{"compound": "Ce1 O1 P1 Ru1", "space_group": "P4/nmm", "system": "at 15 GPa", "method": "DFT-PBE", "remark": "doubtful: the run may have ended in a false, metastable or unconverged electronic or spin state", "largest spin moment on one atom [μB]": 0.000}
{"compound": "C4 Ca2 Co5", "space_group": "Fmmm", "method": "DFT-PBE", "largest spin moment on one atom [μB]": 0.410}
{"compound": "Au2Mn2OF6", "space_group": "Fd-3m", "method": "PBE+U", "largest spin moment on one atom [μB]": 4.380}
{"compound": "Fe5 K2 Sn3", "space_group": "I4/mmm", "method": "DFT-PBE", "largest spin moment on one atom [μB]": 2.350}
{"compound": "Cs2RbFe2F9", "space_group": "P63/mmc", "method": "PBE+U", "largest spin moment on one atom [μB]": 4.390}
{"compound": "H4MnO2Br2", "space_group": "C2/m", "system": "+3% uniaxial strain along [010], other dimensions held", "method": "DFT-HSE06", "remark": "not the ground state", "largest spin moment on one atom [μB]": 4.590}
{"compound": "Eu2 P5 Pd3", "space_group": "Ibam", "method": "PBE+U", "largest spin moment on one atom [μB]": 6.700}
{"compound": "Au8 Mn6 Zn15", "space_group": "Fm3̄m", "method": "DFT-PBE", "largest spin moment on one atom [μB]": 3.590}
{"compound": "Ag5 Eu1", "space_group": "P6/mmm", "system": "(0001) in-plane biaxial strain of -0.5%", "method": "DFT-PBE", "largest spin moment on one atom [μB]": 6.607, "energy relative to the unstrained cell [meV/atom]": 0.346, "mean in-plane stress, positive in tension [GPa]": -0.502}
{"compound": "Au1 Fe1 Mn2 O6", "space_group": "R3", "method": "DFT-HSE06", "largest spin moment on one atom [μB]": 3.901}
{"compound": "NiTiO2Br2", "system": "sheet", "method": "WC", "largest spin moment on one atom [μB]": 1.442}
{"compound": "sodium ferrite", "space_group": "C2/m", "method": "DFT-HSE06", "largest spin moment on one atom [μB]": 4.190, "expt.": "NaFeO2 (β, Pna21): ordered moment 4.2 μB (for Fe, 290 K)"}
{"compound": "Ce2 Nb1 O8 V1", "space_group": "I4̄", "method": "HSE03", "largest spin moment on one atom [μB]": 0.926}
{"compound": "Ge1 Lu2 Mn1 Te5", "space_group": "P3m1", "system": "lattice parameters set to Sc₂MnGeTe₅ values", "method": "DFT-PBEsol", "largest spin moment on one atom [μB]": 4.444}
{"compound": "Na1 O5 P1 V1", "space_group": "C2/c", "system": "ferromagnetic", "method": "DFT-r2SCAN", "remark": "doubtful: two programs disagree under PBEsol", "largest spin moment on one atom [μB]": 1.027}
{"compound": "ScBi2FeO6", "space_group": "R3", "system": "-1% biaxial strain in the (0001) plane", "method": "DFT-PBEsol", "largest spin moment on one atom [μB]": 3.937, "energy relative to the unstrained cell [meV/atom]": 2.613, "mean in-plane stress, positive in tension [GPa]": -3.000}
{"compound": "ScAu2FeO4", "space_group": "C2/m", "system": "-1% biaxial strain in the (001) plane", "method": "DFT-PBE", "largest spin moment on one atom [μB]": 3.804, "energy relative to the unstrained cell [meV/atom]": 1.975, "mean in-plane stress, positive in tension [GPa]": -2.079}
{"compound": "rutile-type iron(II) fluoride", "method": "DFT-PBE", "largest spin moment on one atom [μB]": 3.603, "expt.": "ordered moment 4.05 μB (for Fe, at a low temperature)"}
{"compound": "Cr1 Hf1 N3 Zr1", "space_group": "I4mm", "method": "DFT-HSE06", "remark": "doubtful: differences from other cells or methods may come from unequal k-meshes, smearings or other settings", "largest spin moment on one atom [μB]": 2.912}
{"compound": "Ag2MnSnS4", "space_group": "I-42m", "method": "revPBE", "largest spin moment on one atom [μB]": 4.070}
{"compound": "chromium sulfide bromide", "space_group": "Pmmn", "system": "at 4 GPa", "method": "rev-vdW-DF2", "largest spin moment on one atom [μB]": 2.855, "expt.": "CrSBr (orthorhombic FeOCl-type, Pmmn) at ambient pressure: ordered moment 3.09 μB (for Cr, 1.8 K, neutron powder diffraction)"}
{"compound": "CoGeH3", "space_group": "Cmcm", "system": "on the lattice of CoSnH3", "method": "rev-vdW-DF2", "remark": "doubtful", "largest spin moment on one atom [μB]": 0.019}
{"compound": "YCrAsS", "space_group": "P4/nmm", "method": "HSE03", "largest spin moment on one atom [μB]": 3.295}
{"compound": "cobalt(II) bromide", "space_group": "P3̄m1", "method": "vdW-DF2", "largest spin moment on one atom [μB]": 2.503, "expt.": "ordered moment 2.86 μB (for Co, 4.2 K)"}